Computed values

Experiment gives C4H6O3 (P21/c) a volume of 8.87 Å³/atom (200 K, diffraction). With r2SCAN+rVV10, we obtain for C₄H₆O₃ (space group No. 14) an average volume per atom of 8.0 Å^3/atom.

Calculations on Ca₂K₃F₇(101) surface (space group No. 139) with r2SCAN+rVV10 (remark: perhaps lowered by a distortion) yield an E_surf of 0.42 J/m².

Calculations on Ru₄Ti₃Si(02-21) surface (space group No. 166) with r²SCAN yield an E_surf of 3.02 J/m².

With r2SCAN+DMFT at 600 K with a fixed double counting, we obtain for Mn5GeSi2 (space group Amm2) (double counting: fixed, kelvin: 600) a proportion of states on the magnetic ions at the poorer edge of the DMFT band gap, defined as 0 if the gap is absent or set by a broad band of 0.00 %.

Calculations on Sm3NbO7 (space group Cmcm) with r²SCAN (remark: 4f moments left out) yield a magnetic moment of 0.00 μ_B/atom.

With r²SCAN, we obtain for Zr2Ta3Si4 (space group Pnma) a ΔHf of -0.85 eV/atom.

With r²SCAN, we obtain for Fe3GaGe2 (space group P6/mmm) a ΔHf of -0.09 eV/atom.

Calculations on Ta2MoN2 (space group I4/mmm) with r²SCAN yield a mass per unit volume of 13.77 g/cm³, a decomposition energy (negative if stable) of 64 meV per atom, a cohesive energy of 7.25 eV/atom and a Fermi-level density of states of 0.31 per eV per atom.